Simulation summary

At the r2SCAN+rVV10 level, K2Na3I5 (C2/m) shows a theoretical least direct gap of 4.14 eV and a theoretical band gap with spin-orbit coupling of 3.89 eV. At the r²SCAN level, Ca2Rh2Ge (No. 15) shows a states at the Fermi level per eV per atom of its element (Ca 3d) of 0.17, a states at the Fermi level per eV per atom of its element (Rh 4d) of 0.43, a states at the Fermi level per eV per atom of its element (Ge 4s) of 0.043 and a states at the Fermi level per eV per atom of its element (Ge 4p) of 0.52. At the r²SCAN level, Y2Pd3CuSn4 (No. 115) shows an energy of formation of -0.7 eV/atom. According to r²SCAN, Na2BaHfF8 (No. 10) has a volume of 16 Å³/atom. According to r²SCAN, the 193Ir Mössbauer spectrum of Ni2IrSi (No. 123) has an isomer shift against Ir metal (Ir) of 0.32 mm/s. According to r²SCAN, InTaSe2 (No. 187) has an electrons per atom (filled shells, In 5s) of 1.6, a band centre from the Fermi level (filled shells, In 5s) of -4.28 eV, an electrons per atom (filled shells, In 5p) of 1.3, an electrons per atom (filled shells, Ta 5d) of 4.0, a band centre from the Fermi level (filled shells, Ta 5d) of -2.89 eV and an electrons per atom (filled shells, Se 4p) of 4.4. According to r²SCAN, LaNiBC (No. 129) has an interband ε2 (3 eV) of 8.3 and an interband ε2 (5 eV) of 6.5. At the HSE06 level, Fe2Mo3O8 (No. 36) shows a sizes of the largest moments within atomic spheres (Fe) of 3.46 μB. Experimentally, Fe2Mo3O8 (P63mc) has an ordered moment of 4.6 μB (for Fe, 4.2 K, neutron powder diffraction). At the r²SCAN level, Y2CrNiSi2C (No. 8) shows a quadrupole coupling size (Ni) of 6.10 MHz, a highest NQR line (Ni) of 3.05 MHz, a field gradient Vzz (C) of -2.44 ×10²¹ V/m² and a field gradient's asymmetry (C) of 0.42. At the r²SCAN level, Zr2CP (No. 194) shows a field gradient Vzz (Zr) of -2.03 ×10²¹ V/m², a field gradient's asymmetry (Zr) of 0.00, a quadrupole coupling size (Zr) of 8.66 MHz, a highest NQR line (Zr) of 2.60 MHz, a field gradient Vzz (C) of 0.25 ×10²¹ V/m² and a field gradient's asymmetry (C) of 0.00. At the r²SCAN level, Y2MgAu4Al3 (No. 115) shows a width of hyperbolic range of 0.00 eV and a mean interband ε2 from 800 to 2500 nm of 33. At the r²SCAN level, Ti5Mo (P-1) shows a width of hyperbolic range of 0.00 eV and a mean interband ε2 from 800 to 2500 nm of 50. According to r²SCAN, Au5Si (No. 8) has a field gradient Vzz (Si) of 1.55 ×10²¹ V/m² and a field gradient's asymmetry (Si) of 0.86. At the r2SCAN+rVV10 level, Si2O3(OH)2 (No. 5) shows an electron mass (at 3° from the normal to the bc plane) of 0.53 m_e, an electron mass (along b) of 0.54 m_e and an electron mass (at 3° from c) of 0.55 m_e. According to r2SCAN+U, CsMgUF6 (No. 74) has a field gradient Vzz (Cs) of 6.16 ×10²¹ V/m², a field gradient's asymmetry (Cs) of 0.86, a quadrupole coupling size (Cs) of 0.511 MHz, a highest NQR line (Cs) of 0.101 MHz, a field gradient Vzz (Mg) of 1.44 ×10²¹ V/m² and a field gradient's asymmetry (Mg) of 0.31. At the r²SCAN level, Li4Pt3Si (R32) shows a nearest neighbours (Pt–Si) of 2.38 Å, a nearest neighbours (Li–Pt) of 2.55 Å and a nearest neighbours (Li–Li) of 2.59 Å. At the r²SCAN level, Sr2CeTcO6 (No. 14) shows an electron density of states mass of 45 m_e, an effective density of conduction states at 300 K of 7.6e+21 per cm³, a distance to the next conduction band of its spin of 0.02 eV, a hole mass of 2.1 m_e, a hole density of states mass of 3.6 m_e and an effective density of valence states at 300 K of 1.7e+20 per cm³. According to r²SCAN, Mg2NbIr2 (No. 65) has a theoretical band gap with spin-orbit coupling of 0.00 eV. At the r2SCAN+rVV10 level, CsGdCdS3 (No. 63) shows a Neel temperature of 3.4 K, a mean field temperature of 8.8 K, a Curie Weiss temperature of -9.1 K, a magnon bandwidth of 0.65 meV and a fastest magnon speed of 0.33 km/s. According to r2SCAN shifted to the HSE06 gap, LiLuW2O8 (No. 13) has a refractive index at 589 nm (along b) of 2.10, a refractive index at 589 nm (nearly perpendicular to the bc plane) of 2.14 and a refractive index at 589 nm (at 5° from c) of 2.21. According to r²SCAN, ScCuZn (Amm2) has a states at the Fermi level of 0.61 per eV per atom. According to r²SCAN, NaSn2(PO4)3 (R-3c) has a mean electron mass of 0.48 m_e. According to r²SCAN, CuCrZrS4 (No. 8) has a net moment of 0.0 μB/atom. According to r²SCAN, Ba2BiMgO6 (No. 225) has an electrons per atom (filled shells, Ba 5p) of 5.9, a band centre from the Fermi level (filled shells, Ba 5p) of -10.28 eV, an electrons per atom (filled shells, Bi 6s) of 0.9, a band centre from the Fermi level (filled shells, Bi 6s) of -8.37 eV, an electrons per atom (filled shells, Bi 6p) of 1.1 and a band centre from the Fermi level (filled shells, Bi 6p) of -3.74 eV.